Computed values

## SnP2Se6 (space group Fdd2)
DFT (r2SCAN) results
electronic permittivity by r2SCAN: 6.39

## Ga2MgSiN4 (space group I-42m)
DFT (r2SCAN) results
electronic permittivity by r2SCAN: 4.78

## SrC4O4 (strontium squarate) (space group I4/mcm)
DFT (r2SCAN) results
electronic permittivity by r2SCAN: 3.12

## Ga4P4Se3S13 (space group P1)
DFT (r2SCAN) results
electronic permittivity by r2SCAN: 4.95

## AlLaSr2O5 (space group Fmmm)
DFT (r2SCAN) results
electronic permittivity by r2SCAN: 3.76

## La2SiO4Te (space group Pbcm)
DFT (r2SCAN) results
electronic permittivity by r2SCAN: 5.54

## HgKAsO4 (space group Fdd2)
DFT (r2SCAN) results
electronic permittivity by r2SCAN: 3.84

## NaVO3 (sodium vanadium trioxide) (space group Pc)
DFT (r2SCAN) results
electronic permittivity by r2SCAN: 5.20

## Cu3RbBr2Cl2 (space group C2)
DFT (r2SCAN) results
electronic permittivity by r2SCAN: 3.64

## matlockite lead chloride fluoride
DFT (r2SCAN) results
electronic permittivity by r2SCAN: 4.26

## CaCs2H4 (space group I4/mmm)
DFT (r2SCAN) results
electronic permittivity by r2SCAN: 3.07

## CuNa2CsO2 (space group I4/mmm)
DFT (r2SCAN) results
electronic permittivity by r2SCAN: 3.68

## ZnCuPS4 (space group I-4)
DFT (r2SCAN) results
electronic permittivity by r2SCAN: 5.99

## Cs2ZrCl6 (caesium zirconium chloride) (space group Fm-3m)
DFT (r2SCAN) results
electronic permittivity by r2SCAN: 2.80

## GaAgTeSe (space group Pna21)
DFT (r2SCAN) results
electronic permittivity by r2SCAN: 8.33

## RbIBr2 (rubidium dibromoiodate) (space group I4/mcm)
DFT (r2SCAN) results
electronic permittivity by r2SCAN: 5.21

## MgNa2H4 (space group I4/mmm)
DFT (r2SCAN) results
electronic permittivity by r2SCAN: 3.09

## 2H delafossite copper aluminum dioxide
DFT (r2SCAN) results
electronic permittivity by r2SCAN: 5.25
observed: CuAlO2 (R-3m): electronic permittivity = 3.6 (single crystal, along c, refractive index from interference fringes)

## PbBi2CdO6 (space group R3)
DFT (r2SCAN) results
electronic permittivity by r2SCAN: 6.21

## NaI3Br3 (space group P1)
DFT (r2SCAN) results
electronic permittivity by r2SCAN: 4.84

## Rb2PdP2 (space group Cmcm)
DFT (r2SCAN) results
electronic permittivity by r2SCAN: 6.44

## SnGaLiS4 (space group I-4)
DFT (r2SCAN) results
electronic permittivity by r2SCAN: 5.12

## Ca4BiO(BO3)3 (space group Cm)
DFT (r2SCAN) results
electronic permittivity by r2SCAN: 3.35

## LiBa2BO3F2 (space group Pmc21)
DFT (r2SCAN) results
electronic permittivity by r2SCAN: 2.95